Calculated properties

TiTaGe2 (P4mm, #99) by DFT (PBEsol) → crystal density 9.615 g/cc, average nearest-neighbor distance 2.643 Å, cell length a 3.471 Å, cell parameter along the c axis 5.363 Å, average nearest-neighbor distance at the 10-coordinate Ta site 2.768 Å
A15 V3Sb by DFT (PBEsol) → crystal density 7.878 g/cc, average nearest-neighbor distance 2.509 Å, cell length a 4.874 Å, average nearest-neighbor distance at the 14-coordinate V site 2.832 Å [expt.: a = 4.932 Å (A15)]
AuBiIn (F-43m) by r2SCAN meta-GGA → crystal density 10.82 g/cc, average nearest-neighbor distance 2.961 Å, cell length a 6.839 Å, average nearest-neighbor distance at the 4-coordinate Bi site 2.961 Å
Mg2AgRh (Fm-3m) by DFT (PBEsol) → crystal density 6.779 g/cc, average nearest-neighbor distance 2.743 Å, cell length a 6.334 Å, mean Rh–neighbor distance (8 nearest neighbors) 2.743 Å, mean Ag–neighbor distance (8 nearest neighbors) 2.743 Å
VNbN2 (P-6m2) by DFT (PBEsol) → crystal density 7.570 g/cc, average nearest-neighbor distance 2.097 Å, cell length a 2.864 Å, cell parameter along the c axis 5.307 Å, average nearest-neighbor distance at the 6-coordinate V site 2.072 Å
ScAu4 (I4/m) by DFT (PBEsol) → crystal density 16.07 g/cc, average nearest-neighbor distance 2.868 Å, cell length a 6.529 Å, cell parameter along the c axis 4.037 Å, average nearest-neighbor distance at the 12-coordinate Au site 2.900 Å
AuZn2 (Fm-3m, #225) by DFT (PBEsol) → crystal density 10.12 g/cc, average nearest-neighbor distance 2.595 Å, cell length a 5.992 Å, average nearest-neighbor distance at the 4-coordinate Zn site 2.595 Å
GaAu (P4/nmm, #129) by r2SCAN meta-GGA → crystal density 12.61 g/cc, average nearest-neighbor distance 2.579 Å, cell length a 3.668 Å, cell parameter along the c axis 5.221 Å, average nearest-neighbor distance at the 14-coordinate Ga site 3.092 Å
Cs2NaVCl6 (Fm-3m, #225) by r2SCAN meta-GGA → crystal density 3.329 g/cc, average nearest-neighbor distance 2.686 Å, cell length a 10.33 Å, average nearest-neighbor distance at the 6-coordinate V site 2.397 Å [expt.: a = 10.35 Å (296 K, diffraction)]
ordered Al0.5Ga0.5F3 (R-3, #148) by DFT (PBEsol) → crystal density 3.859 g/cc, average nearest-neighbor distance 1.823 Å, cell length a 4.948 Å, cell parameter along the c axis 12.83 Å, mean Al–neighbor distance (6 nearest neighbors) 1.813 Å, mean Ga–neighbor distance (6 nearest neighbors) 1.896 Å
Ti2VCN2 (I4/mmm, #139) by DFT (PBEsol) → crystal density 5.654 g/cc, average nearest-neighbor distance 2.069 Å, cell length a 2.943 Å, cell parameter along the c axis 12.66 Å, average nearest-neighbor distance at the 6-coordinate V site 2.091 Å
cubic ZrC, (001) in-plane biaxial strain of +1.5% by DFT (PBEsol) → crystal density 6.580 g/cc, average nearest-neighbor distance 2.320 Å, minimum first-shell distance around C 2.320 Å, longest C–neighbour distance in the first coordination sphere 2.369 Å, out-of-plane strain ε⊥ for the (001) orientation -0.624 % [expt.: unstrained ZrC (fcc, Fm-3m): density = 6.56 g/cm³]
MgGeAs2 (P3m1, #156) by r2SCAN meta-GGA → crystal density 4.066 g/cc, average nearest-neighbor distance 2.443 Å, cell length a 4.125 Å, cell parameter along the c axis 6.839 Å
CdSeO3 (R-3c, #167) by r2SCAN meta-GGA → crystal density 5.481 g/cc, average nearest-neighbor distance 1.912 Å, cell length a 5.597 Å, cell parameter along the c axis 16.04 Å, average nearest-neighbor distance at the 3-coordinate Se site 1.811 Å
pyrite-type NiAs2 (Pa-3, #205) by DFT (PBEsol) → crystal density 7.403 g/cc, average nearest-neighbor distance 2.373 Å, cell length a 5.720 Å, average nearest-neighbor distance at the 6-coordinate Ni site 2.373 Å [expt.: density = 7.24 g/cm³ (pyrite, 298 K), a = 5.77 Å]
WSiC2 (P63mc) by r2SCAN meta-GGA → crystal density 8.417 g/cc, average nearest-neighbor distance 1.931 Å, cell length a 3.097 Å, cell parameter along the c axis 11.21 Å, average nearest-neighbor distance at the 4-coordinate W site 2.053 Å
cubic Ti3Sb by DFT (PBEsol) → crystal density 6.448 g/cc, average nearest-neighbor distance 2.652 Å, cell length a 5.151 Å, average nearest-neighbor distance at the 14-coordinate Ti site 2.993 Å [expt.: a = 5.217 Å (A15)]
CaF2 (Fm-3m, #225), (001) in-plane biaxial strain of -1% by DFT (PBEsol) → crystal density 3.295 g/cc, average nearest-neighbor distance 2.338 Å, minimum first-shell distance around F 2.338 Å, longest F–neighbour distance in the first coordination sphere 2.338 Å, out-of-plane strain ε⊥ for the (001) orientation 0.578 % [expt.: unstrained CaF2 (cubic, Fm-3m): density = 3.18 g/cm³ (293 K)]
TaWNb2 (Fm-3m, #225) by DFT (PBEsol) → crystal density 13.48 g/cc, average nearest-neighbor distance 2.803 Å, cell length a 6.474 Å, average nearest-neighbor distance at the 8-coordinate Nb site 2.803 Å
TiCuAl (I4mm, #107) by DFT (PBEsol) → crystal density 5.434 g/cc, average nearest-neighbor distance 2.588 Å, cell length a 2.831 Å, cell parameter along the c axis 10.55 Å, average nearest-neighbor distance at the 12-coordinate Ti site 2.765 Å
ordered CdS0.5Se0.5 (P-6m2, #187) by r2SCAN meta-GGA → crystal density 6.340 g/cc, average nearest-neighbor distance 2.788 Å, cell length a 3.933 Å, cell parameter along the c axis 6.567 Å, average nearest-neighbor distance at the 6-coordinate Cd site 2.802 Å
Ba2AlTaO6 (Fm-3m) by DFT (PBEsol) → crystal density 7.676 g/cc, average nearest-neighbor distance 2.137 Å, cell length a 7.941 Å, average nearest-neighbor distance at the 6-coordinate Al site 1.965 Å
body-centered cubic K, under uniaxial strain of +1% in the [110] direction by DFT (PBEsol) → crystal density 0.919 g/cc, average nearest-neighbor distance 4.502 Å, minimum first-shell distance around K 4.502 Å, longest K–neighbour distance in the first coordination sphere 4.523 Å, mean lateral strain ε_lat -0.715 % [expt.: unstrained K (bcc, Im-3m): density = 0.86 g/cm³]
GaAs, under uniaxial strain of -1.2% in the [110] direction by DFT (PBEsol) → crystal density 5.248 g/cc, average nearest-neighbor distance 2.455 Å, minimum first-shell distance around As 2.455 Å, longest As–neighbour distance in the first coordination sphere 2.463 Å, mean lateral strain ε_lat 0.289 % [expt.: unstrained GaAs (F-43m): density = 5.34 g/cm³ (single crystal)]
half-Heusler LiMgP (F-43m, #216) by DFT (PBEsol) → crystal density 1.944 g/cc, average nearest-neighbor distance 2.584 Å, cell length a 5.968 Å, average nearest-neighbor distance at the 4-coordinate Mg site 2.584 Å [expt.: a = 6.023 Å (C1)]
GaAlSb2 (R-3m) by DFT (PBEsol) → crystal density 6.080 g/cc, average nearest-neighbor distance 2.845 Å, cell length a 3.973 Å, cell parameter along the c axis 20.39 Å, average nearest-neighbor distance at the 6-coordinate Sb site 2.855 Å
La4BiSb3 (Pm-3m, #221) by DFT (PBEsol) → crystal density 6.911 g/cc, average nearest-neighbor distance 3.238 Å, cell length a 6.475 Å, mean Sb–neighbor distance (6 nearest neighbors) 3.238 Å, mean Bi–neighbor distance (6 nearest neighbors) 3.238 Å
VCd3 (I4/mmm) by DFT (PBEsol) → crystal density 8.439 g/cc, average nearest-neighbor distance 2.960 Å, cell length a 4.186 Å, cell parameter along the c axis 8.718 Å, average nearest-neighbor distance at the 12-coordinate Cd site 3.001 Å
Ag2Ga3 (P-3m1, #164) by DFT (PBEsol) → crystal density 7.713 g/cc, average nearest-neighbor distance 2.638 Å, cell length a 4.378 Å, cell parameter along the c axis 5.512 Å, average nearest-neighbor distance at the 11-coordinate Ag site 2.828 Å
V3W (Fm-3m, #225) by DFT (PBEsol) → crystal density 10.26 g/cc, average nearest-neighbor distance 2.606 Å, cell length a 6.018 Å, mean V–neighbor distance (8 nearest neighbors) 2.606 Å, mean W–neighbor distance (8 nearest neighbors) 2.606 Å
wurtzite ZnS (P63mc) by DFT (PBEsol) → crystal density 4.221 g/cc, average nearest-neighbor distance 2.317 Å, cell length a 3.778 Å, cell parameter along the c axis 6.202 Å, average nearest-neighbor distance at the 4-coordinate S site 2.318 Å [expt.: density = 4.089 g/cm³ (wurtzite 2H, X-ray density), a = 3.82, c = 6.26 Å (hexagonal)]
Rb2PdC2 (P-3m1, #164) by DFT (PBEsol) → crystal density 3.874 g/cc, average nearest-neighbor distance 2.155 Å, cell length a 5.339 Å, cell parameter along the c axis 5.233 Å, average nearest-neighbor distance at the 12-coordinate Rb site 3.489 Å [expt.: a = 5.36 Å (295 K, synchrotron powder diffraction)]